Simulation summary

hexagonal close-packed Lu, -1.5% uniaxial strain along [0001]; PBE (remark: doubtful); E_strain: 2.285 meV/atom
AlLaGe (#109), +0.75% uniaxial strain along [110]; PBE; lattice parameter a: 4.391 Å; cell length c: 14.85 Å; crystallographic density D_x: 5.532 g cm⁻³; mean nearest-neighbor separation: 2.756 Å; minimum distance from Al to its nearest neighbors: 2.482 Å; distance from aluminum to the furthest atom in its first coordination sphere: 2.517 Å [experiment: unstrained AlLaGe (LaPtSi-type tetragonal, I41md): a = 4.334, c = 14.81 Å (single crystal, 250 K, single-crystal x-ray diffraction)]
Hf2PbCaO6 (#123); SevenNet-l3i5 (machine-learned potential); average volume per atom: 14 Å^3/atom
Bi2Sb2SeTe5, sheet, +3% uniaxial strain along a shortest lattice vector, other dimensions held; WC; calculated smallest direct gap: 0.835 eV
Sn2SbI (#187); LDA; lowest q = 0 optical phonon frequency ν_opt (minus sign if imaginary): 56.33 cm-1
GaIn3Se3S, two-dimensional (2D) nanosheet; PBEsol; calculated smallest direct gap: 1.782 eV
hexagonal GaN, +1% biaxial strain in the (0001) plane, other dimensions held; PBEsol; mean nearest-neighbor separation: 1.960 Å; minimum distance from Ga to its nearest neighbors: 1.960 Å; distance from gallium to the furthest atom in its first coordination sphere: 1.961 Å
HfS2 (Pca21); PET-OMat-S (machine-learned potential); average volume per atom: 20 Å^3/atom
Ti2CsCP (#99); PET-MAD-S 1.6 (machine-learned potential); Hill-averaged shear modulus G_H: 9.99 GPa; E_Hill: 27.90 GPa; elastic modulus C11: 101.2 GPa; elastic modulus C12: 55.76 GPa; elastic modulus C13: 13.36 GPa; elastic modulus C33: 64.69 GPa
CaF2-type NiSi2, -1% uniaxial strain along [111]; PET-OMAD-S (machine-learned potential); E_strain: 0.724 meV/atom; longitudinal stress in uniaxial tension (+) or compression (−): -1.656 GPa
alpha-V2O5; r2SCAN; B_0: 66 GPa [experiment: bulk modulus = 50 GPa]
Sc2TiLaO6 (#121); PBE; crystallographic density D_x: 4.991 g cm⁻³; mean nearest-neighbor separation: 2.119 Å; lattice parameter a: 5.565 Å; cell length c: 8.008 Å; average distance from the Ti site to its 4 nearest neighbors: 2.112 Å
anatase TiO2 (#141), +1.5% biaxial strain in the (001) plane; PBEsol (remark: without LO-TO splitting); highest Γ-point phonon frequency: 586 cm-1 [experiment: unstrained TiO2 (anatase, I41/amd): highest zone-centre phonon = 639 cm⁻¹ (powder, Raman)]
ordered TiGe0.5Si1.5 (#13), +3% biaxial strain in the (001) plane; r2SCAN; distance from titanium to the furthest atom in its first coordination sphere: 3.282 Å; perpendicular strain ε_⊥ along the (001) normal: -1.073 %
Al3Cu2Ni (#123); LDA; DOS within ~0.2 eV of E_F: 0.208 states/eV per atom
Hf3P2S3 (#189); PBEsol; ΔH_f: -1.2 eV/atom